{"formula": "alpha-PbO2-type titania", "xc": "GGA-PBE", "volume [Å³ per atom]": 11, "expt.": "TiO2 (P42/mnm): volume = 10.41 Å³/atom (diffraction)"}
{"formula": "PtSeTe", "sg": "#156", "xc": "optB88-vdW", "density of states within about 0.2 eV of the Fermi level [states/eV per atom]": 0.328}
{"formula": "SiGa", "sg": "#119", "xc": "PET-OMAD-S (machine-learned potential)", "energy of formation [eV per atom]": 0.2}
{"formula": "Si4N4SO", "sg": "Cm", "xc": "GGA-PBE", "mean electron mass [electron masses]": 0.79}
{"formula": "WTi2ZrN4", "sg": "#10", "xc": "GGA-PBEsol", "volume [Å³ per atom]": 10}
{"formula": "vacancy-ordered double perovskite cesium hexachlorotellurate", "sg": "#225", "case": "+2% biaxial strain in (001), no Poisson relaxation", "xc": "r²SCAN", "mean distance to the nearest neighbour [Å]": 2.831, "shortest distance from Cs to its first shell of neighbours [Å]": 3.779, "longest distance from Cs to its first shell of neighbours [Å]": 3.814}
{"formula": "β1-PdZn", "case": "+2% [100] uniaxial strain", "xc": "r²SCAN", "lowest optical phonon at the zone centre (negative if imaginary) [cm⁻¹]": 175.4}
{"formula": "SbBN2", "sg": "#160", "xc": "GGA-PBE", "density [g/cm³]": 6.079, "mean distance to the nearest neighbour [Å]": 1.740, "lattice constant a [Å]": 2.913, "lattice constant c [Å]": 17.91, "mean distance from the Sb site to its 4 nearest neighbours [Å]": 2.287}